First-principles data

rubidium mercury selenide (Rb2Hg3Se4) in Ibam, #72 by HSE → calculated smallest direct gap 2.22 eV, calculated band gap in the presence of spin-orbit coupling 2.08 eV
zinc zirconium niobium oxide (ZnZrNb2O8) in C2/c, #15 by HSE → calculated smallest direct gap 4.99 eV
Mg6SeS5 in C2/m, #12 by HSE → calculated smallest direct gap 3.65 eV, calculated band gap in the presence of spin-orbit coupling 3.50 eV
AgCu2PS4 in Pmn21, #31 by HSE06+D3 → calculated smallest direct gap 2.83 eV, calculated band gap in the presence of spin-orbit coupling 2.64 eV, D_calc 4.56 g/cm^3, ΔE vs. competing phases -5 meV per atom
In2V2O7 in C2/m by HSE → calculated smallest direct gap 1.29 eV
CrPSe3 in C2/m, #12 by HSE → calculated smallest direct gap 0.51 eV
Sr2ScSbO6 in P21/c by HSE → calculated smallest direct gap 5.79 eV
Zn2Fe(PO4)2 in P21/c, #14 by r²SCAN+U → calculated smallest direct gap 2.78 eV
sodium aluminum selenide (NaAlSe2) in I-42d, #122 by HSE → calculated smallest direct gap 3.68 eV, calculated band gap in the presence of spin-orbit coupling 3.62 eV
Ruddlesden-Popper Ba2SnO4 in I4/mmm, #139 by HSE → calculated smallest direct gap 4.72 eV, calculated band gap in the presence of spin-orbit coupling 4.37 eV
CdIn4Sb4S in Cm by HSE → calculated smallest direct gap 0.47 eV, calculated band gap in the presence of spin-orbit coupling 0.30 eV
NaInTe2 in I4/mcm by HSE06+D3 → calculated smallest direct gap 1.52 eV, calculated band gap in the presence of spin-orbit coupling 1.19 eV, D_calc 5.72 g/cm^3, ΔE vs. competing phases -35 meV per atom
CaAs2P in P-1, #2 by HSE → calculated smallest direct gap 0.17 eV, calculated band gap in the presence of spin-orbit coupling 0.17 eV
ZnIn2SiAs4 in I-42m by HSE → calculated smallest direct gap 1.17 eV, calculated band gap in the presence of spin-orbit coupling 1.06 eV
RuPb intermetallic in P213, #198 by HSE → calculated smallest direct gap 0.42 eV
AsSeS5 in P1, #1 by HSE → calculated smallest direct gap 2.90 eV, calculated band gap in the presence of spin-orbit coupling 2.83 eV
Zn2InGaO5 in P63/mmc by HSE → calculated smallest direct gap 3.07 eV, calculated band gap in the presence of spin-orbit coupling 3.05 eV, D_calc 6.20 g/cm^3, ΔE vs. competing phases 13 meV per atom [experiment: band gap 3.23 eV (powder, optical gap)]
tetragonal zircon BiVO4 in I41/amd, #141 by HSE → calculated smallest direct gap 3.74 eV
BeCdSi2P4 in I-42m by HSE → calculated smallest direct gap 1.46 eV, D_calc 3.35 g/cm^3
chalcopyrite CuAlSe2 by HSE → calculated smallest direct gap 2.28 eV, calculated band gap in the presence of spin-orbit coupling 2.24 eV, D_calc 4.70 g/cm^3, ΔE vs. competing phases -77 meV per atom [experiment: band gap 2.67 eV (chalcopyrite, 298 K), band gap 2.65 eV (chalcopyrite, 110 K, direct), density 4.7 g/cm³ (chalcopyrite)]
bismuth selenide (BiSe2) in C2/m, #12 by HSE → calculated smallest direct gap 1.20 eV
MgCdSi2P4 in I-4 by HSE → calculated smallest direct gap 2.12 eV, calculated band gap in the presence of spin-orbit coupling 2.11 eV, D_calc 3.13 g/cm^3, ΔE vs. competing phases -2 meV per atom
Ag2GeS3 in Cmc21, #36 by HSE → calculated smallest direct gap 1.86 eV, D_calc 4.69 g/cm^3, ΔE vs. competing phases -8 meV per atom [experiment: smallest direct gap 2.13 eV (powder, UV-vis diffuse reflectance), density 4.828 g/cm³ (orthorhombic, calculated from lattice parameters, X-ray)]
Ge2SiS6 in Ibam by HSE → calculated smallest direct gap 2.95 eV, calculated band gap in the presence of spin-orbit coupling 2.75 eV
Er2Te4O11 in C2/c by HSE (remark: 4f levels left out) → calculated smallest direct gap 4.71 eV, calculated band gap in the presence of spin-orbit coupling 4.59 eV
Ca2BeSi2O7 in P-421m, #113 by HSE → calculated smallest direct gap 7.21 eV
La2NiMnO6 in P21/c by HSE → calculated smallest direct gap 3.56 eV, D_calc 6.99 g/cm^3, ΔE vs. competing phases -54 meV per atom
TbBiO2Cl2 in P4mm, #99 by HSE (remark: 4f levels left out) → calculated smallest direct gap 4.04 eV, calculated band gap in the presence of spin-orbit coupling 3.55 eV
bismuth scandium oxide (BiScO4) in Cmmm, #65 by HSE → calculated smallest direct gap 1.93 eV, calculated band gap in the presence of spin-orbit coupling 1.98 eV, D_calc 6.91 g/cm^3, ΔE vs. competing phases 50 meV per atom
Mg2TeCl2 in R-3m, #166 by HSE06+D3 → calculated smallest direct gap 2.33 eV, calculated band gap in the presence of spin-orbit coupling 1.69 eV, D_calc 3.55 g/cm^3, ΔE vs. competing phases 103 meV per atom
CdGa4Sb4S in R3m, #160 by HSE → calculated smallest direct gap 0.70 eV, calculated band gap in the presence of spin-orbit coupling 0.47 eV
ZnAlSbTe in R3m, #160 by HSE → calculated smallest direct gap 0.09 eV